Experimentally, Al2GaN3 (alloy, P63mc) has a band gap of 4.87 eV (film, optical transmittance and reflectance). When tetragonal Al$_{2}$GaN$_{3}$ (space group I$\bar{4}$m2) is calculated with vdW-DF-C09, the computed E$_{g}$^dir is 3.329 eV. When CaO (Fm-3m) is measured, the smallest direct gap is 7.08 eV (assigned to Γ though others put the least direct gap at X, at an unstated temperature). We ran DFT-r2SCAN on hexagonal calcia (CaO) (space group P6$_{3}$/mmc) and found that its computed E$_{g}$^dir is 3.988 eV.